tausonite (SrTiO₃) by HSEsol -> calculated E_g 3.36 eV [experimental value: band gap 3.2 eV (cubic perovskite)]
Ca8N2P2TeSe [Amm2] by r2SCAN+D4 -> calculated E_g 1.11 eV
rutile RuO₂, under uniaxial strain of +1% in the [100] direction by optB86b-vdW -> calculated E_g 0.00 eV [experimental value: unstrained RuO2 (rutile, P42/mnm): band gap 0 eV (metallic, no gap)]
Pb2Sn2SeTe3 [R3m], +1% biaxial strain in the (0001) plane by DFT-HSE06 (remark: doubtful: the cells may differ in a second way, such as a distortion that only some of them made, so their differences needn't come from the stated change) -> calculated E_g 0.53 eV
monoclinic Ca₆Se₃O₂ [C2/m], under biaxial strain of -0.5% in the (001) plane by DFT-HSE06 -> calculated E_g 0.63 eV
cubic Sr₂AuAs [Fm3̄m] by WC -> calculated E_g 0.45 eV
triclinic CuC₂N₂S₂ [P1̄] by HSE06+D3(BJ) (remark: not the ground state) -> calculated E_g 1.88 eV [experimental value: band gap 1.3 eV (triclinic chain structure, powder, diffuse reflectance)]
AgCuAl2 [I4/mmm] by DFT-PBEsol -> calculated E_g 0.00 eV
cubic CrPb₄ [Im3̄m] by HISS (remark: not the ground state) -> calculated E_g 0.00 eV
hexagonal CsBr [P6₃/mmc], initial space group P63/mmc by DFT-HSE06 -> calculated E_g 5.03 eV [experimental value: CsBr (CsCl type, Pm-3m): band gap 7.3 eV (mostly low-temperature values)]
Ti3Ni2Ag3 [P-62m] by DFT-HSE06 -> calculated E_g 0.00 eV
AcSBr [P4/nmm], +2.4% uniaxial strain along [001] by r2SCAN+SOC -> calculated E_g 3.58 eV